DFT results

## Ru₂TiGe (#225)
PBE0 results
volume: 13.6 Å³ per atom

## phenacite-type Ge₃N₄
HSE06+D3 results
volume: 12.1 Å³ per atom

## C40 CrSi2 (P6222)
PBE+D3 results
volume: 11.5 Å³ per atom
expt.: volume = 12.02 Å³/atom (diffraction)

## Y₃Ga₅O₁₂ (#230)
DFT (PBEsol) results
volume: 11.6 Å³ per atom
expt.: volume = 11.55 Å³/atom (diffraction)

## orthorhombic perovskite NaOsO₃
MS2 results
volume: 10.8 Å³ per atom

## Fe3P (I-4)
MS2 results
volume: 11.0 Å³ per atom

## Na₂ZnGe₂S₆ (#9)
vdW-DF-cx results
volume: 22.9 Å³ per atom
expt.: volume = 22.68 Å³/atom (293 K, diffraction)

## AuTeI (P21/c)
r2SCAN meta-GGA results
volume: 35.1 Å³ per atom
expt.: volume = 32.36 Å³/atom (diffraction)